Simulation summary

rhombohedral NaUO$_{4}$ [R$\bar{3}$m], (0001)-plane biaxial strain: +1.2%; OFR2; volume 13.3 Å³/atom; vs observed: unstrained NaUO4 (R-3m): volume 13.28 Å³/atom (diffraction)
orthorhombic Ga$_{2}$Te$_{5}$ [Cmc2$_{1}$], uniaxially strained by +1.6% along [100]; HSE06+D3; volume 32.9 Å³/atom
Ta2MoO8 [Cmm2]; r²SCAN; volume 13.9 Å³/atom
triclinic Ba$_{4}$Cu$_{2}$Au [P$\bar{1}$], C2/m-ordered; r²SCAN; volume 39.0 Å³/atom
rhombohedral V$_{4}$Re$_{3}$ [R$\bar{3}$m]; MACE-MPA-0 (machine-learned potential); volume 14.1 Å³/atom
Sc4InY2P7 [R-3m], at 4.5 GPa; r²SCAN; volume 19.5 Å³/atom
monoclinic Y$_{2}$Sc$_{2}$InN$_{5}$ [C2/m]; GGA-PBEsol; volume 12.7 Å³/atom
trigonal U$_{3}$O$_{8}$ [P$\bar{3}$1m]; r²SCAN; volume 13.6 Å³/atom; vs observed: volume 15.12 Å³/atom (diffraction)